compound  symmetry  case  method  result  experiment
Mg2InSbN4  Pmn21  Bi substituting for Sb, 1 in 4  DFT-HSE06  computed widest DOS gap near the Fermi level EF 1.982 eV; computed E_gap (HOMO-LUMO) 1.982 eV  -
chalcopyrite CdSiAs2  I-42d  Se substituting for Si, 1 in 10  TPSSh  computed widest DOS gap near the Fermi level EF 1.031 eV; computed E_gap (HOMO-LUMO) 1.031 eV  undoped CdSiAs2 (I-42d): band gap = 1.55 eV
tetragonal AgH₄WNS₄  #82  -  TASK  computed widest DOS gap near the Fermi level EF 2.231 eV; computed E_gap (HOMO-LUMO) 2.231 eV  -
MgCd2ZnTe4  Pm  Ag substituting for Zn, 1 in 4  DFT-HSE06  computed widest DOS gap near the Fermi level EF 1.743 eV; computed E_gap (HOMO-LUMO) 0.000 eV  -
tetragonal K₂PdF₄ (potassium tetrafluoropalladate(II))  #123  O replacing F (O_F), 1 in 16  DFT-HSE06  computed widest DOS gap near the Fermi level EF 2.528 eV; computed E_gap (HOMO-LUMO) 2.528 eV; net μ_spin per cell 1 μB; largest on-site spin moment 0.620 μB  -
monoclinic Al₂SnWO₈  #8  neutral Al self-interstitial (Alᵢ), 36-atom cell  EV93  computed widest DOS gap near the Fermi level EF 1.023 eV; computed E_gap (HOMO-LUMO) 0.401 eV  -
tetragonal CuAlTe₂ (copper aluminum ditelluride)  #122  -  DFT-HSE06  computed widest DOS gap near the Fermi level EF 2.222 eV; computed E_gap (HOMO-LUMO) 2.222 eV  band gap = 2.06 eV (approximate)
rhombohedral Al₅P₄Sb  #160  -  evGW@r2SCAN  computed widest DOS gap near the Fermi level EF 0.744 eV; computed E_gap (HOMO-LUMO) 0.744 eV  -